Calculated properties

Within DD-RSH-CAM, rhombohedral Zn<sub>2</sub>SSe (No. 160) (+2% biaxial strain parallel to (0001), zero out-of-plane strain) is found to have a calculated direct band gap of 2.936 eV.
monoclinic ZrTe<sub>2</sub>S<sub>6</sub> (No. 12) (-1% isotropic strain within the (001) plane) was studied in HSE06+D3(BJ), where its calculated direct band gap equals 1.290 eV, its strain-induced change in total energy equals 1.210 meV atom⁻¹ and its mean biaxial stress (tension positive) equals -0.890 GPa.
monoclinic HgPbS<sub>2</sub> (No. 8) was studied in HSE, where its calculated direct band gap equals 1.861 eV.
monoclinic B<sub>2</sub>BrI<sub>5</sub> (No. 6) (at a pressure of 8 GPa) was studied in B1WC, where its calculated direct band gap equals 2.670 eV.
Within HSE, trigonal KCdBiCl<sub>6</sub> (No. 149) is found to have a calculated direct band gap of 4.998 eV, a Hill shear modulus of 5.82 GPa, a polycrystalline Young's modulus (Hill) of 15.36 GPa, a second-order elastic constant C<sub>11</sub> of 30.80 GPa, a second-order elastic constant C<sub>12</sub> of 16.98 GPa and a second-order elastic constant C<sub>13</sub> of 9.26 GPa.
Within B3PW91, monoclinic AgSbTe (No. 15) is found to have a calculated direct band gap of 1.268 eV.
tetragonal SiO<sub>2</sub> (No. 87) was studied in HSE, where its calculated direct band gap equals 8.605 eV. When SiO2 (P42/mnm) is measured, the optical gap is 8.75 eV (single crystal, 290 K, optical absorption threshold).
Within HISS, orthorhombic In<sub>2</sub>STe<sub>2</sub> (No. 44) is found to have a calculated direct band gap of 2.279 eV.